Simulation summary

formula & space group & case & expt. & method & remark & result \\
\hline
ZnSc$_2$SiO$_6$ & I4/m, #87 & at 8 GPa & - & HSE06+D3(BJ) & - & theoretical band gap 3.65 eV \\
8H-silicon carbide & - & biaxial ε$_∥$ = -1%, (0001) plane & - & DFT (PBEsol) & - & strain component in the direction normal to (0001) 0.215 % \\
In5Ga3 & C2/m & - & - & DFT (PBE) & - & Fermi-level density of states 0.417 states/eV per atom \\
T′-lanthanum cuprate & - & - & La2CuO4 (Cmce): volume = 13.58 Å³/atom (diffraction) & SevenNet-l3i5 (machine-learned potential) & - & volume per atom 14.6 Å³/atom \\
FePtPdNi & Pmmm & -1% uniaxial strain along [010] & - & DFT (PBE) & - & magnetic moment 1.18 Bohr magnetons per atom \\
lithium metaaluminate (LiAlO$_2$) & Cmmm, #65 & - & - & PBEsol+D3(BJ) & - & theoretical band gap 4.08 eV \\
ZrTi$_2$Cd$_2$Sn$_2$ & Fmmm, #69 & - & - & DFT-LDA & - & volume per atom 19.3 Å³/atom \\
YInGa2O6 & Cm & - & - & DFT (PBEsol) & doubtful & m$_h$* (harmonic average over directions) 1.507 m₀ \\
bismuth tantalate (BiTaO$_4$) & Cmc2$_1$, #36 & +0.75% uniaxial strain parallel to [100] & unstrained BiTaO4 (Pnna): volume = 13.72 Å³/atom (diffraction) & SevenNet-l3i5+D3(BJ) (machine-learned potential) & - & volume per atom 13.9 Å³/atom \\
InGaO3 & Cm & -2% uniaxial strain along [010] & unstrained InGaO3 (P63/mmc): volume = 11.42 Å³/atom (diffraction) & PET-MAD-S 1.6 (machine-learned potential) & - & volume per atom 11.8 Å³/atom \\
Hf$_3$Si$_4$N$_7$ & Immm, #71 & - & - & DFT (PBE) & - & DOS near E$_F$ (about ±0.4 eV) 0.272 states/eV per atom \\
YTi$_4$Cu$_3$O$_{12}$ & Im$\bar{3}$, #204 & -0.8% uniaxial strain parallel to [111] & - & DFT (PBE) & - & magnetic moment 0.10 Bohr magnetons per atom \\
RuCoNiSi$_6$ & I4mm, #107 & - & - & rVV10 & - & DOS near E$_F$ (about ±0.2 eV) 0.391 states/eV per atom \\
TiGeO4 & P-421m & -0.75% biaxial strain in the (001) plane & - & r2SCAN meta-GGA & - & a-axis lattice constant 4.462 angstrom; c lattice constant 5.916 angstrom; mass density 5.202 g/cm^3; ⟨d$_{NN}$⟩ 1.901 angstrom; shortest Ti–X distance (X in the first shell) 1.945 angstrom; distance from Ti to its farthest first-shell neighbor 1.959 angstrom \\
lithium indium oxide (LiInO$_2$) & I4$_1$/amd, #141 & biaxial ε$_∥$ = -1.2%, (001) plane & - & PET-MAD-S 1.6 (machine-learned potential) & - & strain energy 2.396 meV/atom; direction-averaged in-plane stress σ$_{ip}$ (positive for tension) -2.975 GPa \\
CdHg$_5$Te$_6$ & P31m, #157 & - & - & DFT (PBEsol) & - & a-axis lattice constant 7.964 angstrom; c lattice constant 7.555 angstrom; mass density 7.527 g/cm^3; ⟨d$_{NN}$⟩ 2.819 angstrom; shortest Hg–X distance (X in the first shell) 2.820 angstrom; distance from Hg to its farthest first-shell neighbor 2.827 angstrom \\
MnFeCo$_3$Ni$_3$ & P$\bar{4}$m2, #115 & biaxial ε$_∥$ = -2%, (001) plane & - & r2SCAN meta-GGA & - & volume per atom 11.0 Å³/atom \\
magnesium metatitanate (MgTiO$_3$) & R3m, #160 & - & MgTiO3 (R-3): highest zone-centre phonon = 714 cm⁻¹ (powder, 293 K, Raman spectroscopy) & MACE-MPA-0 (machine-learned potential) & without LO-TO splitting & highest phonon wavenumber at q = 0 (without LO–TO splitting) 707 1/cm \\
wurtzite GaN & P63mc & - & band gap = 3.3 eV (0 K, direct) & HSE06 hybrid DFT & - & theoretical band gap 2.98 eV \\
VS2 & - & sheet & - & SevenNet-0 (machine-learned potential) & - & mean 2D Young's modulus 63.87 N/m \\
Ru$_2$CeSi$_2$ & I4/mmm & uniaxial strain ε = -3% along [100] & - & SCAN & doubtful & DOS near E$_F$ (about ±0.2 eV) 0.820 states/eV per atom; spin polarisation in the vicinity of the Fermi level 36.43 % \\
Ta$_3$NbO$_{10}$ & Amm2, #38 & +1.5% strain along [100], no Poisson relaxation & - & DFT (PBE) & doubtful & m$_h$* (harmonic average over directions) 7.080 m₀ \\
ψ-Au$_3$In$_2$ & - & biaxial ε$_∥$ = -1%, (0001) plane & unstrained Au3In2 (P-3m1): a = 4.537, c = 5.659 Å (X-ray diffraction) & DFT (PBE) & - & a-axis lattice constant 4.648 angstrom; c lattice constant 5.810 angstrom; mass density 12.53 g/cm^3; ⟨d$_{NN}$⟩ 2.814 angstrom; shortest In–X distance (X in the first shell) 2.792 angstrom; distance from In to its farthest first-shell neighbor 3.377 angstrom \\
Mn$_2$PtNi$_5$ & P4/mmm, #123 & - & - & AM05 & - & DOS near E$_F$ (about ±0.2 eV) 1.105 states/eV per atom; spin polarisation in the vicinity of the Fermi level 11.55 %; maximum spin magnetic moment on a single atom 3.190 μB \\